crystal	symmetry	lab value	method	remark	E_form [eV atom⁻¹]
Ag3AsO4	No. 218	formation enthalpy = -634 kJ/mol (powder, 298 K, tabulated standard enthalpy)	DFT (LDA)	-	-0.79
GaNaH2	No. 63	-	LAK	doubtful: it includes the strain energy of another functional's geometry	-0.24
Ru2SrO6	No. 162	-	DFT-r2SCAN	-	-1.58
ZrMo4N4	No. 87	-	DFT-PBEsol	-	-0.64